Computed values

Within GGA-PBEsol, intermetallic Ti3V3MoCo in #42 is found to have a cell volume per atom of 14.0 Å3/atom.
Within SevenNet-l3i5+D3(BJ) (machine-learned potential), C16H12Se2 in #4 is found to have a cell volume per atom of 10.8 Å3/atom.
Within r²SCAN, intermetallic MnCoPt6 in #99 is found to have a density of states within about 0.4 eV of the Fermi energy of 0.771 states/eV per atom and a max. atomic spin moment m_s of 4.016 μB.
Within r²SCAN, Hf2N (hafnium nitride) in #141 (with the lattice vectors of Ti2N) is found to have a ⟨d_NN⟩ of 2.069 Å and an average of the 3 shortest interatomic distances from the Hf site of 2.091 Å.
Within HSE06+D3(BJ), CTe2 in #136 is found to have a cell volume per atom of 33.1 Å3/atom.
TaS2 (tantalum sulfide) in #205 was studied in r²SCAN+rVV10 (remark: doubtful: it includes the strain energy of another functional's geometry), where its ΔH_f equals -0.84 eV atom⁻¹. In the lab, TaS2 (phase not stated) shows a formation enthalpy of -354 kJ/mol (298.15 K).
Cs3O4F in #139 was studied in TPSS, where its density of states within about 0.2 eV of the Fermi energy equals 1.605 states/eV per atom.
Within HSE, AlB2-type CrB2 in P6/mmm (-1% biaxial strain in the (0001) plane) is found to have a magnetization M of 0.77 Bohr magnetons per atom.
intermetallic Hf2Ni4ZnGa in #164 (uniaxial strain ε = +0.8% along [1-100]) was studied in r²SCAN, where its density of states within about 0.2 eV of the Fermi energy equals 0.613 states/eV per atom, its strain energy equals 0.447 meV/atom and its uniaxial stress (tension positive) equals 1.322 GPa.
Within r²SCAN+rVV10, Cr6WSi (chromium tungsten silicide) in #200 is found to have a computed band gap of 0.00 eV.
Within SevenNet-0 (machine-learned potential), Nb3MoCu2Al6 in P3m1 (+4.5% shear strain between [11-20] and [0001]) is found to have a strain energy of 3.839 meV/atom and a τ of 1.821 GPa.
Ta2SnO6 in C2/c (+2% uniaxial strain along [010]) was studied in HSE, where its longest center-to-vertex distance in the Ta coordination polyhedron equals 2.144 Å and its average transverse strain equals -0.670 %.
chalcopyrite MgSiN2 in I-42d (-1.2% biaxial strain in the (001) plane) was studied in GGA-PBEsol, where its static dielectric constant κ equals 8.7. In the lab, unstrained MgSiN2 (Pna21) shows a static permittivity of 10 (powder).
Cr3Ge5Se2Te6 in #8 was studied in PET-OMat-S (machine-learned potential), where its cell volume per atom equals 25.1 Å3/atom.
An ultrathin sheet of AlSe (aluminum selenide) (both in-plane lattice constants changed by +2%) was studied in r²SCAN, where its strain energy equals 7.359 meV/atom and its mean in-plane 2D stress (positive = tensile) equals 1.888 N/m.
Within r²SCAN+D3(BJ), beta-V2O5 in #11 (uniaxial strain ε = +2% along [010]) (remark: doubtful: the result may have an error that comes from the set-up or the analysis) is found to have an electron band mass of 1.15 m_e.
Within N12-SX, LuAgMo2O8 in P-3m1 is found to have a computed lowest direct bandgap of 4.875 eV. In experiments on LuAgMo2O8 (scheelite-type, I41/a), the band gap is 3.08 eV.
Within HSE, Ga5NAs3Bi in #160 (remark: doubtful: it includes the strain energy of another functional's geometry) is found to have a ΔH_f of -0.12 eV atom⁻¹.
Nb2SnS6 in C2/m was studied in r²SCAN+rVV10, where its ΔH_f equals -1.00 eV atom⁻¹.
Within LDA, rock-salt HfC in #225 is found to have a Poisson's ratio from the Hill-averaged bulk and shear moduli of 0.200, a v_L (polycrystal) of 6.374 km s⁻¹, an aggregate shear-wave velocity V_S of 3.902 km s⁻¹ and a Debye temperature Θ_D from the average sound velocity of 560.3 K. As measured, it has a Poisson's ratio of 0.18 (cubic) and a Debye temperature of 549 K (NaCl type, calorimetric).
ordered Ta0.25Nb0.75AsSe in #5 (at 5 GPa) was studied in GGA-PBEsol, where its computed band gap equals 0.00 eV.
Within WC, YbNi2Ge2 in I4/mmm is found to have a computed band gap of 0.00 eV. Experiment gives YbNi2Ge2 (I4/mmm) a band gap of 0 eV (a metal, no gap).
Within HSE, K2TiPoO6 in Fm-3m is found to have a computed band gap of 1.52 eV.
Within N12, Cs2PbCl4 in C2/m (remark: doubtful: it relaxed to a cell whose proportions differ from the given one's by over 8%) is found to have a ΔH_f of -1.60 eV atom⁻¹.
AgCd2GaS4 (silver cadmium gallium sulfide) in #31 (uniaxial strain ε = -3.6% along [001]) was studied in GLLB-SC, where its hole effective mass m_h* harmonically averaged over directions equals 0.471 m_e.
Within r²SCAN, cubic perovskite SrHfO3 is found to have a cell volume per atom of 13.8 Å3/atom.
Ti3MoCo2Si3 (titanium molybdenum cobalt silicide) in #38 (-2% equibiaxial strain in (001)) was studied in HSEsol+SOC, where its density of states within about 0.2 eV of the Fermi energy equals 0.368 states/eV per atom.
fcc Ni (uniaxial strain ε = -1.5% along [111]) was studied in GGA-PBEsol, where its magnetization M equals 0.59 Bohr magnetons per atom. Experimentally, unstrained Ni (Fm-3m) has a saturation moment per atom of 0.62 μB (ground state).
Ba2HgP2 (barium mercury phosphide) in #36 was studied in GGA-PBEsol, where its cell volume per atom equals 29.3 Å3/atom.
Within r²SCAN+D3(BJ), C8H18N4O6 in #14 (at 2 GPa) is found to have a lattice constant a of 7.477 Å, a b of 6.246 Å, a lattice constant c of 12.19 Å, a calculated density of 1.673 g/cc, a ⟨d_NN⟩ of 1.124 Å and a smallest first-neighbour distance of hydrogen of 1.017 Å. In experiments on C8H18N4O6 (P21/c), a = 7.74, b = 6.44, c = 13.54 Å (150 K, neutron diffraction structure, on the paper's own axes).
PtRh3Cu2Al10 in Amm2 was studied in PET-MAD-S 1.6 (machine-learned potential), where its cell volume per atom equals 13.9 Å3/atom.
Within GGA-PBEsol, Sc2MnZrO6 (scandium manganese zirconium oxide) in #146 (with the lattice vectors of Sc2MnTiO6) is found to have a magnetization M of 0.50 Bohr magnetons per atom.